Calculations on orthorhombic SnGe$_2$SiO$_8$ [#65] with AM05 yield a calculated smallest direct gap of 2.000 eV.

Calculations on orthorhombic LaYRhNi [#38] with HISS yield a calculated band gap of 0.00 eV.

Calculations on monoclinic CdP$_4$ [#14] (lattice parameters set to MgP$_4$ values) with r2SCAN yield a mean distance to the nearest neighbour of 2.258 Å and a mean distance from the Cd site to its 6 nearest neighbours of 2.732 Å.

Calculations on wurtzite ZnSe [P63mc] with PBEsol (remark: without LO-TO splitting) yield a top optical phonon of 214 cm⁻¹. Experiment gives ZnSe (zinc blende, F-43m) a highest zone-centre phonon of 205 cm⁻¹ (powder, 300 K, Raman scattering).

With HSE06, we obtain for rhombohedral NaFeO$_3$ [#148] an energy of formation of -1.21 eV per atom.

With MACE-MPA-0+D3(BJ) (machine-learned potential), we obtain for Sr2ZnSeO6 [Fm-3m] a bulk modulus of 138 GPa.

Calculations on elpasolite Cs$_2$NaLuF$_6$ with SevenNet-0+D3(BJ) (machine-learned potential) yield a volume of 18.3 Å³ per atom.

Calculations on Eu2Mg4AgAu [Amm2] with r2SCAN yield an energy of mixing from EuMg2Au and EuMg2Ag in the Cmcm structure of 1.358 meV/atom, a Poisson's ratio (Hill average) of 0.270, a longitudinal speed of sound in a polycrystal of 3.487 km/s, a transverse speed of sound in a polycrystal of 1.957 km/s and an elastic Debye temperature of 221.5 K.

Calculations on orthorhombic LiTiZnGa [#47] (lattice parameters set to MgTiZnGa values) with PBEsol yield a calculated band gap of 0.00 eV.

Calculations on trigonal Cd$_2$SnS$_3$ [#164] with PBEsol yield a bulk modulus of 75 GPa.

With HSE06+D3(BJ), we obtain for 3R-MoS2 [R3m] a volume of 16.6 Å³ per atom. Experiment gives it a volume of 17.68 Å³/atom (diffraction).

With MS-B86bl, we obtain for rock-salt InN [Fm-3m] a density of states within about 0.2 eV of the Fermi level of 0.033 states/eV per atom.

With PBEsol, we obtain for orthorhombic La$_4$CdNiO$_4$ [#65] a bulk modulus of 60 GPa.

With HSE06, we obtain for La3GaO [P4/mmm] a calculated band gap of 0.00 eV.

Calculations on RbTlGeCl5Br [Imm2] with PET-MAD-S 1.6 (machine-learned potential) yield a volume of 27.8 Å³ per atom.

Calculations on tetragonal WS [#109] with PET-MAD-S 1.6 (machine-learned potential) yield a lowest optical phonon at the zone centre (negative if imaginary) of 52.26 cm⁻¹.